DFT results

Within DFT (r2SCAN), La3TaS7 (space group P63mc, no. 186) is found to have a net magnetic moment of 0.00 μB/atom. Within r²SCAN+U+rVV10, the (210) surface of FeAs2O4 (space group P42/mbc) is found to have a surface energy of 0.62 J/m2. Within r²SCAN+D4, Hf3Te2 (space group I4/mmm) is found to have a shear modulus of 34 GPa and a Young's modulus of 83 GPa. Ca2PtSi3(20-21) surface (space group P6/mmm, no. 191) was studied in DFT (r2SCAN), where its surface energy equals 1.07 J/m2. Ba2Zn2As2O (space group P-4m2) was studied in r²SCAN+rVV10, where its density equals 5.84 g/cm³, its energy above competing phases equals 56 meV/atom and its cohesive energy equals 3.77 eV/atom. Within r²SCAN+rVV10, Ba2HfTe4 (space group Pbam, no. 55) (elements: Ba and Hf) is found to have an energy of the cheapest swap of Ba and Hf of 0.74 eV. KGd2ONI2 (space group Cmme, no. 67) was studied in r²SCAN+rVV10, where its net magnetic moment equals 0.00 μB/atom. LiMg3IrPtGa2 (space group P-4m2, no. 115) was studied in r²SCAN+rVV10, where its volume equals 15.1 Å³/atom. Within hybrid DFT (HSE06), Cs2MgSiS4 (space group Fddd, no. 70) is found to have a calculated band gap of 4.36 eV. CaIn2S4 (space group Cccm, no. 66) was studied in DFT (r2SCAN), where its volume equals 24.5 Å³/atom. As measured, CaIn2S4 (Fd-3m) has a volume of 22.33 Å³/atom (diffraction). BaReAsO7 (space group P21, no. 4) was studied in DFT (r2SCAN), where its net magnetic moment equals 0.00 μB/atom. Within HSE06+D3, ScClF2 (space group Cmcm, no. 63) is found to have a calculated least direct gap of 5.66 eV. Within DFT (r2SCAN), LiPt3 (space group Pm-3m, no. 221) is found to have a volume of 14.3 Å³/atom. MoGa31Sn8Sb16Te8 (space group Cm, no. 8) was studied in r²SCAN+rVV10 (remark: the magnetic order is undecided), where its largest atomic moment equals 2.07 μB, its magnetisation equals 0.02 T and its lead of parallel spins over the best other order equals 0.0 meV per magnetic atom. Within DFT (r2SCAN), ScTi2W4C7 (space group R-3m, no. 166) is found to have a volume of 10.4 Å³/atom. Magnéli phase V5O9 (space group P-1) was studied in DFT (r2SCAN), where its density equals 4.74 g/cm³, its energy above competing phases equals -1 meV/atom, its cohesive energy equals 6.16 eV/atom and its states at Fermi level equals 0.27 per eV per atom. Within DFT (r2SCAN), Ag3Al2C (space group P63/mmc, no. 194) is found to have a net magnetic moment of 0.00 μB/atom. Ni6OsZn (space group Fm-3m, no. 225) was studied in DFT (r2SCAN), where its net magnetic moment equals 0.41 μB/atom. Within hybrid DFT (HSE06), Li2IrO3 (space group C2/m) is found to have a calculated least direct gap of 1.36 eV and a calculated band gap with spin-orbit coupling of 1.09 eV. Within DFT (r2SCAN), YbRhGaGe (space group Pnma, no. 62) is found to have a shear modulus of 38 GPa and a Young's modulus of 100 GPa. Within DFT (r2SCAN), Na7Be8MnSiO4(AsO4)7(001) surface (space group C2, no. 5) (remark: perhaps lowered by a distortion) is found to have a surface energy of 1.10 J/m2. BaB2O4 (space group R-3, no. 148) was studied in DFT (r2SCAN), where its density equals 3.70 g/cm³, its energy above competing phases equals 10 meV/atom and its cohesive energy equals 6.58 eV/atom. In experiments on BaB2O4 (β, R3c), the density is 3.85 g/cm³ (single crystal). Zr3Sn2N2 (space group R-3m, no. 166) was studied in DFT (r2SCAN), where its net magnetic moment equals 0.00 μB/atom. Within DFT (r2SCAN), the (11-20) surface of Ni2Sn (space group P63/mmc) (no spin) is found to have a surface energy of 1.19 J/m2. Within DFT (r2SCAN), Mg2Sc2Zr6C3N7 (space group Cmmm, no. 65) is found to have a net magnetic moment of 0.00 μB/atom. NaSn2F5 (space group P42/nbc, no. 133) was studied in DFT (r2SCAN), where its electronic permittivity by r2SCAN equals 2.84. Within r²SCAN+rVV10, Ag3TaTe2Se2(100) surface (space group F-43m, no. 216) is found to have a surface energy of 0.38 J/m2. Within DFT (r2SCAN), the (10-11) surface of SrBe3O4 (space group P6322) is found to have a surface energy of 1.32 J/m2. Within DFT (r2SCAN), TcSi23O44(BO3) (space group P1, no. 1) is found to have a bulk modulus of 37 GPa. LiPt (space group P-6m2) was studied in r²SCAN+D4, where its calculated band gap equals 0.00 eV. CuGe7V8O32 (space group Cm, no. 8) was studied in r²SCAN+U, where its largest atomic moment equals 0.83 μB, its magnetisation equals 0.00 T and its lead of parallel spins over the best other order equals -11 meV per magnetic atom. LiCuZnGeO4 (space group Pc) was studied in DFT (r2SCAN), where its density equals 5.01 g/cm³, its energy above competing phases equals 86 meV/atom and its cohesive energy equals 4.36 eV/atom.